{"formula": "NaHTa2O6", "sg": "#146", "xc": "SevenNet-l3i5 (machine-learned potential)", "remark": "without LO-TO splitting", "maximum zone-center phonon frequency (no LO-TO splitting) [cm-1]": 1188}
{"formula": "ZnSiSe3", "sg": "#8", "case": "at p = 0.5 GPa", "xc": "rVV10", "longest Si bond length in the first coordination shell [Å]": 2.533, "relative volume change [%]": -2.047}
{"formula": "CoPt intermetallic", "sg": "#221", "xc": "WC", "net magnetic moment μ [μ_B/atom]": 1.12, "measured": "CoPt (P4/mmm): net moment 1.2 μB/atom"}
{"formula": "GeBiInTe4", "case": "2D slab, uniaxially strained by +1.2% along a shortest lattice vector", "xc": "SevenNet-0 (machine-learned potential)", "E_strained − E_unstrained [meV atom⁻¹]": -0.094, "uniaxial stress (tension positive) [N/m]": 0.282}
{"formula": "NaCl-type LaSe", "xc": "MACE-MPA-0 (machine-learned potential)", "volume per atom [Å^3/atom]": 28.4, "measured": "volume 27.60 Å³/atom (diffraction)"}
{"formula": "α-AgSbS2", "sg": "#15", "xc": "PBEsol+D3(BJ)", "remark": "doubtful: it includes the strain energy of another functional's geometry", "E_form [eV/atom]": -0.22, "measured": "AgSbS2 (phase not stated): formation enthalpy -103 kJ/mol (298 K, EMF)"}
{"formula": "sodium lithium yttrium selenide NaLiY2Se4", "sg": "#8", "xc": "mBJ", "average electron effective mass [m₀]": 0.54}
{"formula": "GeTe", "case": "sheet", "xc": "HSE06@PBE", "electron affinity χ [eV]": 3.23}
{"formula": "HfGeSi4N8", "sg": "#6", "xc": "DFT-PBEsol", "E_form [eV/atom]": -1.01}
{"formula": "HfZrCrN3", "sg": "I4mm", "xc": "DFT-PBE", "average DOS within approximately ±0.2 eV of the Fermi level [states/eV per atom]": 0.338, "spin polarisation in the vicinity of the Fermi level [%]": 5.00}
{"formula": "strontium hafnium tin oxide Sr2HfSnO6", "sg": "#83", "xc": "HSE06@PBE", "calculated lowest direct bandgap [eV]": 5.751}
{"formula": "Au2SiCO", "sg": "#38", "xc": "DFT-PBEsol", "volume per atom [Å^3/atom]": 13.7}